Calculated properties

| formula | space group | system | theory | remark | result | lab value |
|---|---|---|---|---|---|---|
| dimagnesium silicate | I-42d | - | GGA-PBEsol | - | atomic volume 11.0 A^3/atom | Mg2SiO4 (Pnma): volume 10.37 Å³/atom (295 K, diffraction) |
| ScCd3AlO6 | R3m | on the lattice of ScZn3AlO6 | GW (G₀W₀@PBEsol) | - | calculated Eg (direct) 2.393 eV | - |
| Ba3Na3AsSb2 | P-62m | - | LDA | - | CBM effective mass 0.20 mₑ | - |
| delafossite YCuO2 | R-3m | - | GGA-PBEsol | - | one-third of the trace of the high-frequency dielectric tensor 5.062; n_avg (long-wavelength limit, mean over directions) 2.250; birefringence n∥ − n⊥ relative to the optic axis -0.136 | - |
| Y2IrNi3 | R-3m | on the lattice of Sc2IrNi3 | GGA-PBEsol | - | phonon contribution to the basal-plane electrical resistivity at 300 K 29.02 uOhm cm; phonon-limited resistivity along the c axis at 300 K 29.93 uOhm cm; electron-phonon coupling strength λ 0.411; conduction-electron mean free path at 300 K 3.859 nm | - |
| Mg2LuAg | F-43m | - | HSE | - | atomic volume 21.8 A^3/atom | - |
| Cs2SeF2Cl4 | I4/mmm | - | r²SCAN | - | heat of formation -1.69 eV/atom | - |
| ordered MoGe0.5Si1.5 | P4/mmm | - | HSE | - | calculated energy band gap 0.00 eV | - |
| zirconium ruthenium platinum silicide Zr2Ru3PtSi3 | Amm2 | - | r²SCAN | - | electronic DOS in a window of about ±0.2 eV centered on the Fermi energy 0.551 states/eV per atom | - |
| ordered Pt3Si1.5Ge0.5 | C2/m | - | r²SCAN | - | atomic volume 15.3 A^3/atom | - |
| B2 RhAl | Pm-3m | +2% uniaxial strain along [110] | r²SCAN | - | density ρ 8.089 g/cc; ⟨dNN⟩ 2.566 angstrom; shortest Rh–neighbor distance in the first coordination shell 2.566 angstrom; longest Rh bond length in the first coordination shell 2.609 angstrom; mean transverse strain ε_trans -0.502 % | unstrained RhAl (Pm-3m): density 8.1 g/cm³ (X-ray) |
| intermetallic HfZrCu | P4/nmm | - | GGA-PBEsol | without LO-TO splitting | highest-frequency Γ mode without LO–TO splitting 208 1/cm | - |
| ordered Mg0.5Zn0.5Te | P-4m2 | - | PBEsol+D3(BJ) | - | atomic volume 29.4 A^3/atom | - |
| Cd5Mg2STe6 | R3m | under biaxial strain of +1.2% in the (0001) plane | PET-MAD-S 1.6 (machine-learned potential) | - | atomic volume 33.7 A^3/atom | - |
| InSc4B2S | P-6m2 | - | LAK | - | atomic volume 18.8 A^3/atom | - |
| Ru3Sn2Si | Cmmm | - | r²SCAN | - | calculated energy band gap 0.00 eV | - |
| MoRhCu2 | P4/mmm | - | GGA-PBEsol | - | heat of formation 0.25 eV/atom | - |
| Ba2Ag2AsBi | P-6m2 | - | GGA-PBEsol | - | wavenumber of the lowest-lying optical phonon at the Brillouin zone centre (negative if imaginary) 33.16 1/cm | - |
| zinc yttrium gallium silicide Zn2Y6Ga3Si | I4mm | fixed Mg2Y6Ga3Si cell | r²SCAN | - | wavenumber of the lowest-lying optical phonon at the Brillouin zone centre (negative if imaginary) 66.72 1/cm | - |
| hafnium vanadium carbide Hf3VC4 | Pm-3m | - | r²SCAN | - | electronic DOS in a window of about ±0.4 eV centered on the Fermi energy 0.326 states/eV per atom; formation energy referenced to the Fm-3m phases of HfC and VC 132.7 meV/atom | - |
| Nb3VW2 | P3m1 | - | PET-MAD-S 1.6 (machine-learned potential) | - | heat of formation -0.02 eV/atom | - |
| lithium fluorosulfate | C2/m | under biaxial strain of +1.5% in the (001) plane | DD-RSH-CAM | - | calculated energy band gap 12.04 eV | - |
| intermetallic TaW2Ga | P4/mmm | - | GGA-PBEsol | - | Debye temperature from elastic wave velocities 331.0 K | - |
| Pt2SSe | P-4m2 | - | r²SCAN | without LO-TO splitting | highest-frequency Γ mode without LO–TO splitting 427 1/cm | - |